Cd3HgSe4 (P3m1); PET-OMAD-S (machine-learned potential); mean atomic volume 28.3 Å^3/atom
Fe4C (P-43m); PET-OMat-S (machine-learned potential); mean atomic volume 11.1 Å^3/atom
V2Te3S, sheet; rSCAN; net spin moment 0.33 μB/atom
HfSnTe4 (P2/m); DFT-LDA; electronic density of states near the Fermi level (within about 0.2 eV) 0.466 states/eV per atom
tetragonal Fe (iron) (I4/mmm), ε_biax = -3.6% in the (110) plane; DFT (PBE); a-axis lattice constant 2.422 Å; cell parameter along the c axis 3.548 Å; density 8.939 g/cc; mean NN distance 2.422 Å; min. Fe–1NN distance 2.422 Å; distance from Fe to its farthest first-shell neighbor 2.508 Å [experiment: unstrained Fe (cubic): density = 7.86 g/cm³ (293 K)]
trigonal ordered HgS0.25Se0.5Te0.25 (P3m1); DFT (r2SCAN); mean atomic volume 30.1 Å^3/atom
rock-salt sodium bromide, ε_biax = +1.2% in the (001) plane; PET-OMat-S+D3(BJ) (machine-learned potential); frequency of the lowest Γ-point optical mode (negative values denote imaginary frequencies) 133.5 cm-1
tetragonal TaTiC2 (P4/mmm); DFT (PBEsol); mean atomic volume 10.5 Å^3/atom
monoclinic CsH2AsO4 (cesium dihydrogen arsenate) (P21/m), +0.5% uniaxial deformation along [100]; DFT (PBE); mean atomic volume 16.9 Å^3/atom [experiment: unstrained CsH2AsO4 (Fdd2): volume = 15.72 Å³/atom (diffraction)]
Li2CoGeO4 (P2/m), +2% uniaxial strain along [010], other dimensions held; DFT (PBEsol); degree of spin polarisation around EF -99.83 %; maximum site-projected spin moment 2.479 Bohr magnetons; energy relative to the unstrained structure 3.312 meV per atom; tension-positive uniaxial stress 6.037 GPa
zinc-blende InAs (F-43m), +6.75% shear strain between [001] and [110]; DFT (PBEsol); energy relative to the unstrained structure 13.94 meV per atom; shearing stress (τ) 2.373 GPa
monoclinic ordered AlP0.5As0.25Sb0.25 (Cm); GFN1-xTB (tight binding); frequency of the lowest Γ-point optical mode (negative values denote imaginary frequencies) 18.69 cm-1
tetragonal ordered Hf0.5Zr0.5GeO4 (I-4), -3% biaxial (001) strain at constant perpendicular cell length; DFT (r2SCAN); mean NN distance 1.802 Å; min. Ge–1NN distance 1.745 Å; distance from Ge to its farthest first-shell neighbor 1.746 Å
trigonal MoW2TaN4 (P3m1), ε_biax = -1.2% in the (0001) plane; DFT (r2SCAN); electronic density of states near the Fermi level (within about 0.2 eV) 0.666 states/eV per atom
Ba3GeSe4 (Pm-3m); DFT (PBEsol); electron band mass 0.18 m₀
orthorhombic ordered Ge0.1Si0.9 (Imm2), strained +2.25% in shear between [100] and [001]; DFT (PBEsol); mean NN distance 2.350 Å; min. Ge–1NN distance 2.376 Å; distance from Ge to its farthest first-shell neighbor 2.399 Å